First-principles data

We ran DFT (PBEsol) on BaPrAlO4 (Cmcm) and found that its formation enthalpy is -3.11 eV atom⁻¹.

We ran r²SCAN+SOC on Ti2TaC (P63/mmc) (at 5 GPa) and found that its electronic DOS in a window of about ±0.2 eV centered on the Fermi energy is 0.864 states/eV per atom.

When LuBiO3 (R3c) is calculated with hybrid DFT (HSE06), the a-axis length is 5.996 Å, the unit-cell parameter c is 15.16 Å, the D_calc is 9.119 g/cm^3 and the mean NN distance is 2.170 Å.

We ran DFT (r2SCAN) on ZrPd7 (Fm-3m) (at 3 GPa) and found that its νH is 0.350, its polycrystalline P-wave velocity is 5.043 km/s, its transverse sound velocity vt of the polycrystalline aggregate is 2.422 km/s and its Debye temperature from elastic constants is 326.6 K.

We ran DFT (r2SCAN) on Zr6NO (R-3) and found that its volume is 18.1 Å³/atom.

We ran DFT (PBEsol) on Co2Ni3Pd3 (P2/m) (+1% uniaxial strain along [010]) and found that its total magnetic moment per atom is 0.82 Bohr magnetons per atom.

When TiRuBi2O8 (Amm2) is calculated with DFT (r2SCAN), the volume is 13.0 Å³/atom.

We ran DFT (PBEsol) on CdY2Cu2 (P4/mbm) and found that its electronic DOS in a window of about ±0.2 eV centered on the Fermi energy is 0.868 states/eV per atom.

When Sn7S5Se2 (C2/m) (on the lattice of Cd7S5Se2) is calculated with DFT (r2SCAN), the electronic DOS in a window of about ±0.4 eV centered on the Fermi energy is 0.113 states/eV per atom.

We ran PET-OMAD-S (machine-learned potential) on YCu2Si (Cmcm) (remark: without LO-TO splitting) and found that its maximum zone-center phonon frequency (no LO-TO splitting) is 331 1/cm.

We ran hybrid DFT (HSE06) on Cs6H2ClF3 (Cm) and found that its volume is 31.9 Å³/atom.

When FeBi2PbO6 (R3) (R3 order with 29% unlike pairs) is calculated with DFT (r2SCAN), the D_calc is 8.902 g/cm^3, the mean NN distance is 2.109 Å, the a-axis length is 5.837 Å and the unit-cell parameter c is 29.48 Å.

We ran hybrid DFT (HSE06) on BaTiP2 (R-3m) (remark: without LO-TO splitting) and found that its maximum zone-center phonon frequency (no LO-TO splitting) is 314 1/cm.

Measurements on unstrained VS (Pnma) find a volume of 14.11 Å³/atom (diffraction). When VS (Pnma) (+0.8% uniaxial strain along [100]) is calculated with SevenNet-l3i5 (machine-learned potential), the volume is 13.6 Å³/atom.

We ran mBEEF on SnO (Cmce) (at 2 GPa) and found that its average electron effective mass is 0.28 m_e.

We ran hybrid DFT (HSE06) on Nb3Mo13 (Amm2) (remark: doubtful) and found that its electronic DOS in a window of about ±0.4 eV centered on the Fermi energy is 0.370 states/eV per atom.

We ran DFT (r2SCAN) on Sn4NO (I41md) and found that its electronic DOS in a window of about ±0.4 eV centered on the Fermi energy is 0.359 states/eV per atom.

When BaHTeI (P63mc) is calculated with PBEsol+D3(BJ) (remark: doubtful: it includes the strain energy of another functional's geometry), the formation enthalpy is -1.08 eV atom⁻¹.

When CuPN2 (I-42d) (-0.8% biaxial strain in the (100) plane) is calculated with PET-OMat-S (machine-learned potential), the energy relative to the unstrained structure is 1.206 meV/atom and the average of the two in-plane principal stresses (tension taken as positive) is -2.477 GPa.

Experiment gives LaOF (R-3m) a = 4.051, c = 20.21 Å (rhombohedral, hexagonal axes). Experiment gives LaOF (phase not stated) a density of 6.02 g/cm³. We ran rVV10 on rhombohedral LaOF and found that its D_calc is 5.922 g/cm^3, its mean NN distance is 2.491 Å, its a-axis length is 4.076 Å, its unit-cell parameter c is 20.34 Å and its ⟨dNN⟩ (La site, 8-fold coordination) is 2.519 Å.

We ran DFT (r2SCAN) on La3Al4Ge2 (C2/m) and found that its formation enthalpy is -0.71 eV atom⁻¹.

We ran PET-OMat-S (machine-learned potential) on Hf4Ir (Ibam) (remark: without LO-TO splitting) and found that its maximum zone-center phonon frequency (no LO-TO splitting) is 213 1/cm.

When CaMgSb2 (I4/mmm) is calculated with DFT (PBEsol) (remark: without LO-TO splitting), the maximum zone-center phonon frequency (no LO-TO splitting) is 280 1/cm.

We ran AM05 on NiRuF6 (P312) (-2% uniaxial strain along [1-100]) and found that its total magnetic moment per atom is 0.50 Bohr magnetons per atom.

When Sn3Se4Te2 (P-6m2) is calculated with rSCAN (remark: doubtful: it includes the strain energy of another functional's geometry), the formation enthalpy is -0.09 eV atom⁻¹.

When Si3GeC4 (Cm) (Cm order with 42% unlike pairs) is calculated with hybrid DFT (HSE06), the calculated bandgap energy is 2.94 eV.

We ran MACE-MPA-0 (machine-learned potential) on MgLaAlO4 (Aem2) and found that its formation enthalpy is -3.04 eV atom⁻¹.

When Dy2CuGa (P4/mmm) (-2.25% uniaxial strain along [001]) is calculated with hybrid DFT (HSE06) (remark: not the ground state), the calculated bandgap energy is 0.00 eV.

We ran r²SCAN+rVV10 on Sc4NiPd2Zn (R-3m) and found that its volume is 17.3 Å³/atom.

We ran MS-B86bl on NbRu2CoAl2 (Pmma) and found that its total magnetic moment per atom is 0.02 Bohr magnetons per atom.

When Ni2AuSn2 (P3m1) is calculated with hybrid DFT (HSE06) (remark: doubtful: it includes the strain energy of another functional's geometry), the formation enthalpy is -0.25 eV atom⁻¹.

We ran PBEsol+DMFT on Hf2VS6 (R-3) (at 3 GPa) and found that its largest persistent d-electron local moment in the paramagnet is 1.042 μ_B, its maximum equal-time d-shell moment is 1.924 μ_B and its QP mass enhancement is 1.904.